{"compound": "SnGeSi4", "space_group": "I-4m2", "method": "WC", "ΔH_f [eV/atom]": 0.09}
{"compound": "BaIn4O9Sr2", "space_group": "R32, no. 155", "method": "SevenNet-l3i5 (machine-learned potential)", "remark": "doubtful: the cell and its end members may not have kept one structure", "E_mix (ref. Ba3In4O9 and Sr3In4O9, both R32) [meV atom⁻¹]": -3.411}
{"compound": "Cu2Sc3", "space_group": "I4/mmm, no. 139", "system": "P = 4 GPa", "method": "DFT-HSE06", "remark": "without LO-TO splitting", "maximum zone-center phonon frequency (no LO-TO splitting) [cm^-1]": 226}
{"compound": "Sr2RuGa", "space_group": "R3m", "system": "-0.75% biaxial strain in the (0001) plane", "method": "DFT-HSE06", "mean atomic volume [A^3/atom]": 32.7}
{"compound": "MoNb3Ru2", "space_group": "Cmmm, no. 65", "system": "+1.5% (001) biaxial strain", "method": "DFT-r2SCAN", "lattice parameter along the a axis [Å]": 4.551, "b-axis lattice constant [Å]": 13.68, "unit-cell parameter c [Å]": 3.144, "ρ [g/cm³]": 9.784, "nearest-neighbor distance averaged over all atoms [Å]": 2.752, "shortest Nb–X distance (X in the first shell) [Å]": 2.738}
{"compound": "Ca4MgTe5", "space_group": "Immm, no. 71", "system": "(001) plane strained biaxially by +2%, remaining dimensions unchanged", "method": "DFT-r2SCAN", "remark": "without LO-TO splitting", "maximum zone-center phonon frequency (no LO-TO splitting) [cm^-1]": 207}
{"compound": "Ag4LaY", "space_group": "F-43m, no. 216", "method": "DFT-HSE06", "DOS within ~0.2 eV of E_F [states/eV per atom]": 0.780}
{"compound": "InSb", "method": "PET-OMAD-S (machine-learned potential)", "mean atomic volume [A^3/atom]": 34.6, "measured": "volume = 34.12 Å³/atom (diffraction)"}
{"compound": "MgSnV", "space_group": "P4/nmm, no. 129", "system": "P = 4 GPa", "method": "HSE12s+SOC", "mean atomic volume [A^3/atom]": 18.6}
{"compound": "ordered Cd0.2Zn0.8Se0.8Te0.2", "space_group": "Cm, no. 8", "method": "DFT-PBEsol", "frequency of the lowest Γ-point optical mode (negative values denote imaginary frequencies) [cm^-1]": 44.96}
{"compound": "SeSnTe", "space_group": "P-3m1, no. 164", "system": "-3% (0001) biaxial strain", "method": "DFT (LDA)", "remark": "doubtful", "E(ε) − E(0) [meV atom⁻¹]": 2.075}
{"compound": "Br4Si", "space_group": "I-42m, no. 121", "system": "P = 2 GPa", "method": "HSE06+D3", "lattice parameter along the a axis [Å]": 5.410, "unit-cell parameter c [Å]": 10.21, "ρ [g/cm³]": 3.864, "nearest-neighbor distance averaged over all atoms [Å]": 2.181, "shortest Br–X distance (X in the first shell) [Å]": 2.181, "longest Br–neighbour distance in the first coordination sphere [Å]": 2.181, "measured": "Br4Si (phase not stated) at ambient pressure: density = 3.292 g/cm³ (194 K, solid)"}